DFT results

Bi4 Cr1 Te7 (C2/m) was studied in DFT (LDA), where its total magnetic moment per atom equals 0.33 μ_B/atom.
Within DFT-PBEsol, Ti2NbTe4 (C2/m) is found to have a cell length a of 14.27 Å, a b lattice parameter of 3.659 Å, a lattice constant c of 6.968 Å, a density of 7.217 g/cm3, a mean distance to the closest neighbouring atom of 2.738 Å and a ∠(a, c) of the conventional cell of 117.9 °.
Within DFT-r2SCAN, Al2 Cd1 O4 (P21/m) (+1% biaxial strain parallel to (001)) is found to have a conduction-band effective mass of 0.38 m0.
In the lab, Cr3C2 (Pnma) at ambient pressure shows a volume of 8.98 Å³/atom (diffraction). Within DFT-PBEsol, orthorhombic Cr3C2 (pressure: 4.5 GPa) is found to have a volume per atom of 8.4 Å³/atom.
As measured, unstrained Fe (Im-3m) has an ordered moment of 2.2 μB (for Fe, polarized neutron diffraction). As measured, unstrained Fe (α, Im-3m) has a magnetic anisotropy constant of 0.048 MJ/m³. Within DFT (LDA), bcc Fe (Im-3m) (+1% biaxial strain in the (110) plane) is found to have a DOS within ~0.2 eV of EF of 0.987 states/eV per atom, a mean Fermi velocity ⟨vF⟩ of 4.205 10⁵ m/s, a spin polarisation near the Fermi level of 38.00 %, a largest on-site spin moment of 2.026 μB, a MCA energy (positive for easy-axis anisotropy) of -0.010 meV atom⁻¹ and a Ku of -0.144 MJ/m³.
Within SevenNet-0 (machine-learned potential), F4 Np1 (I41/amd) (remark: doubtful: it relaxed to a cell whose proportions differ from the given one's by over 8%) is found to have a volume per atom of 15.3 Å³/atom.
Within DFT-PBEsol, In2 S3 (Cc) ([010] axis strained uniaxially by -4.5%) is found to have a directional harmonic mean hole mass ⟨1/mh*⟩⁻¹ of 0.992 m0, an elastic strain energy of 3.906 meV atom⁻¹ and an axial stress under uniaxial loading (tensile positive) of -0.998 GPa.
Within DFT-HSE06, Br12 Cr1 Cs4 Sn1 (R-3m) is found to have a total magnetic moment per atom of 0.11 μ_B/atom.